Simulation summary

Task: estimate the DSH result for rhombohedral S (space group R-3) (+2.25% biaxial strain in the (0001) plane).
Answer: calculated direct gap Eg,dir 4.439 eV

Task: estimate the HSE06 result for MgZnHg2Te4 (space group I-42m, #121) (+2% isotropic strain within the (001) plane).
Answer: calculated direct gap Eg,dir 1.113 eV, strain-induced change in total energy 3.644 meV/atom and average in-plane stress (σxx + σyy)/2 (tensile > 0) 0.887 GPa

Task: estimate the HSE06 result for dimagnesium titanate (space group Imma, #74).
Answer: calculated direct gap Eg,dir 5.200 eV

Task: estimate the LAK result for CsPbSiO3F (space group P-6m2, #187) (constrained to the CsPbCO3F lattice).
Answer: calculated direct gap Eg,dir 4.255 eV

Q: What does MVS give for hanawaltite (Hg7O3Cl2) (+2% isotropic strain within the (001) plane)?
A: The calculated direct gap Eg,dir is 1.397 eV.

Task: estimate the HSE06 result for carbon diselenide (space group Pa-3, #205) (under 1 GPa).
Answer: calculated direct gap Eg,dir 3.088 eV and reciprocal of the direction-averaged inverse hole effective mass 0.924 m_0

Q: What does r2SCAN give for wurtzite magnesium telluride ([1-100], [11-20] shear strain component = +3.6%)?
A: The calculated direct gap Eg,dir is 3.070 eV.
As measured, unstrained MgTe (β, wurtzite, P63mc) has a band gap of 3.49 eV (direct).

Q: What does DD-RSH-CAM give for ordered W0.5Mo0.5O2 (space group Amm2, #38)?
A: The calculated direct gap Eg,dir is 2.346 eV.

Task: estimate the rev-vdW-DF2 result for Ga5H9 (space group I4mm, #107) (under 0.5 GPa).
Answer: calculated direct gap Eg,dir 2.117 eV

Task: estimate the r2SCAN-L result for Cu4Hg2SiGeS4Se4 (space group P1, #1) (-2.4% isotropic strain within the (010) plane).
Answer: calculated direct gap Eg,dir 0.226 eV

Task: estimate the HSE06 result for Al4N3P (space group Amm2, #38) (remark: doubtful).
Answer: calculated direct gap Eg,dir 0.211 eV

Task: estimate the CAM-B3LYP result for trisilver arsenate (space group R3c, #161) (+1% uniaxial deformation along [11-20]).
Answer: calculated direct gap Eg,dir 4.640 eV
Experiment gives unstrained Ag3AsO4 (P-43n) a band gap of 1.55 eV (powder, diffuse reflectance).

Task: estimate the evGW0@r2SCAN result for FeO4 (space group I-42m, #121).
Answer: calculated direct gap Eg,dir 4.300 eV

Task: estimate the LDA result for InGe3O6H3 (space group R3m, #160).
Answer: calculated direct gap Eg,dir 2.436 eV

Task: estimate the r2SCAN result for CaSn2Se3 (space group Immm, #71).
Answer: calculated direct gap Eg,dir 0.871 eV

Q: What does GW (G0W0 from r2SCAN) give for In2GaAl5N8 (space group Cm, #8)?
A: The calculated direct gap Eg,dir is 3.391 eV.

Task: estimate the HSE06 result for CaSn4Se5 (space group R-3m, #166) ([0001], [11-20] shear strain component = +1.2%).
Answer: calculated direct gap Eg,dir 0.220 eV, strain-induced change in total energy 0.233 meV/atom and shearing stress (τ) 0.548 GPa

Q: What does r2SCAN+rVV10 give for RaNiCl6 (space group R-3m, #166) (constrained to the RaPdCl6 lattice)?
A: The calculated direct gap Eg,dir is 0.226 eV.

Task: estimate the SOGGA result for Ba2SrV2O8 (space group R-3m, #166).
Answer: calculated direct gap Eg,dir 3.949 eV

Q: What does HSE06 give for NiAs-type baria (constrained to the RaO lattice)?
A: The calculated direct gap Eg,dir is 3.857 eV and the median optical transition energy is 8.570 eV.
In experiments on unstrained BaO (NaCl type, Fm-3m), the smallest direct gap is 3.98 eV (single crystal, 2 K, direct gap at X point).

Q: What does CAM-B3LYP give for InLiO2 (space group P6_3/mmc, #194)?
A: The calculated direct gap Eg,dir is 6.385 eV.

Task: estimate the HSE06 result for ordered Al2Te1.5S1.5 (space group Cm, #8).
Answer: calculated direct gap Eg,dir 3.311 eV

Q: What does LDA give for GaAlBAs3 (space group Cm)?
A: The calculated direct gap Eg,dir is 1.054 eV.

Task: estimate the PBEsol+D3(BJ) result for C14H22Cl2Cu2N4O2 (space group P-1, #2) (under 2 GPa).
Answer: calculated direct gap Eg,dir 0.899 eV

Task: estimate the r2SCAN+D3(BJ) result for tetraiodogermane (space group C2/c, #15).
Answer: calculated direct gap Eg,dir 2.124 eV

Q: What does HSE06 give for copper silver sulfide (space group Cmcm, #63) ((001) in-plane biaxial strain of -3%, no out-of-plane cell relaxation)?
A: The calculated direct gap Eg,dir is 0.744 eV.
As measured, unstrained AgCuS (room-temperature orthorhombic (beta), Cmc21) has a band gap of 1.25 eV (powder, 300 K, diffuse reflectance).

Task: estimate the LDA result for RbK4CuSb2 (space group R-3m, #166).
Answer: calculated direct gap Eg,dir 0.811 eV

Task: estimate the HSE06 result for barium difluoride (space group P6_3/mmc, #194) (under 16 GPa).
Answer: calculated direct gap Eg,dir 8.031 eV, reciprocal of the direction-averaged inverse hole effective mass 1.868 m_0 and median optical transition energy 15.79 eV
Experiment gives BaF2 (fluorite, Fm-3m) at ambient pressure a smallest direct gap of 11.0 eV (single crystal, Γ15-Γ1 interband transition, above exciton peak, reflection spectra).

Q: What does HSE06 give for Cs2LiYI6 (space group Fm-3m, #225) (-1% uniaxial deformation along [110])?
A: The calculated direct gap Eg,dir is 4.032 eV, the strain-induced change in total energy is 0.275 meV/atom and the uniaxial tensile stress (negative in compression) is -0.195 GPa.

Task: estimate the RS-DDH result for orthorhombic SiS2 (space group Ibam) (-4.5% biaxial strain in the (010) plane).
Answer: calculated direct gap Eg,dir 5.162 eV

Task: estimate the mBJ result for Sr2PI (space group R-3m, #166).
Answer: calculated direct gap Eg,dir 2.445 eV

Task: estimate the HSE06 result for indium pyrosilicate (space group P2_1/c, #14).
Answer: calculated direct gap Eg,dir 4.730 eV